First-principles data

UN2 [Fm-3m], (111) surface, 9.0 Å film by mTASK → calculated Eg 1.27 eV
Ni2Sn3, (0001)-oriented film, roughly 12 Å in thickness, outermost Sn sites occupied by In by r²SCAN → calculated Eg 0.00 eV
Sr5Pb3O8 [Imm2] by r2SCAN+rVV10 → calculated Eg 1.72 eV
RbAuC2 [P4/mmm], (110) surface, 9.5 Å film by LDA → calculated Eg 2.25 eV
Sc6S5 [C2/m] by HSEsol+SOC → calculated Eg 0.00 eV
RuRhNi2 [I-4m2], (100) surface, 5.4 Å film by r²SCAN → calculated Eg 0.00 eV
B2Fe5Ga [No. 140] by r²SCAN → calculated Eg 0.00 eV
O3SiSr [No. 33] by HSE12s → calculated Eg 6.32 eV
pyrite-type FeTe2 by HISS → calculated Eg 1.24 eV [measured: FeTe2 (marcasite, Pnnm): band gap = 0.92 eV (polycrystal, thermal gap, from data above 600 K)]
AgIIn2Te3 [No. 8] by sX-LDA → calculated Eg 0.99 eV
PtTe2 [No. 186], 2D form, 3 layers thick by HISS+SOC → calculated Eg 0.00 eV [measured: PtTe2 (1T monolayer, P-3m1): band gap = 0.51 eV (monolayer, film, scanning tunneling spectroscopy)]
AuRu4Sc5 [No. 123] by HSE12 → calculated Eg 0.00 eV
AuSn4, (001)-oriented film, roughly 10 Å in thickness, outermost Sn sites occupied by Sb by optB86b-vdW → calculated Eg 0.00 eV
Al2SiZr [No. 139], (100) surface plane, d_slab = 7.7 Å by HSE06 → calculated Eg 0.00 eV
Au8Sn [No. 139] by r²SCAN → calculated Eg 0.00 eV
La2Ni3Si2 [No. 12] by WC → calculated Eg 0.00 eV
ordered PtS0.75Se0.75Te0.5 [No. 8], 2D form, 2 layers thick by r2SCAN+SOC → calculated Eg 0.00 eV
CaY2As2 [P4/mbm] by PBEsol → calculated Eg 0.00 eV
FeIr4Ru4 [No. 139], (101) surface plane, d_slab = 3.4 Å by PBEsol+DMFT → calculated Eg 0.00 eV
BeCN2 [No. 119], (100) surface plane, d_slab = 8.9 Å by r2SCAN+rVV10 → calculated Eg 4.36 eV
BeCdSeTe [No. 156] by GW (G0W0 from r2SCAN) → calculated Eg 2.48 eV
AsBBaIr2 [No. 107], (100) surface plane, d_slab = 7.9 Å by r2SCAN+SOC → calculated Eg 0.00 eV
BRh2Zn [No. 63] by HISS → calculated Eg 0.00 eV
CoO8Re2 [No. 164], 2D form, 2 layers thick by OFR2 → calculated Eg 0.00 eV
MoNV [No. 129] by vdW-DF2 → calculated Eg 0.00 eV
CoPTe [Pbca] by GW (G0W0 from PBEsol) → calculated Eg 0.63 eV
ordered In0.6Al0.4P [No. 12], (010) surface plane, d_slab = 5.6 Å by HSE06 → calculated Eg 0.00 eV [measured: In0.6Al0.4P (alloy, P63mc): band gap = 2.23 eV (nanostructure, 300 K, photoluminescence)]
Y3PdCu2 [P4/mmm], (110) surface, 9.7 Å film by r2SCAN+rVV10 → calculated Eg 0.00 eV
TiAu2Cu [P4/mmm], (110) surface, 6.3 Å film by HSE06 → calculated Eg 0.00 eV
CaSnSr, (110)-oriented film, roughly 11 Å in thickness, outermost Ca sites occupied by Mg by r²SCAN → calculated Eg 0.57 eV
C2Nb2Zr, (100)-oriented film, slab thickness of about 10 Å, indexed in the ordered cell, C atoms nearest the surface replaced with Si by HSE06 → calculated Eg 0.00 eV
CoGa4IrSc2 [No. 38], (010) surface plane, d_slab = 10.2 Å by HISS → calculated Eg 0.00 eV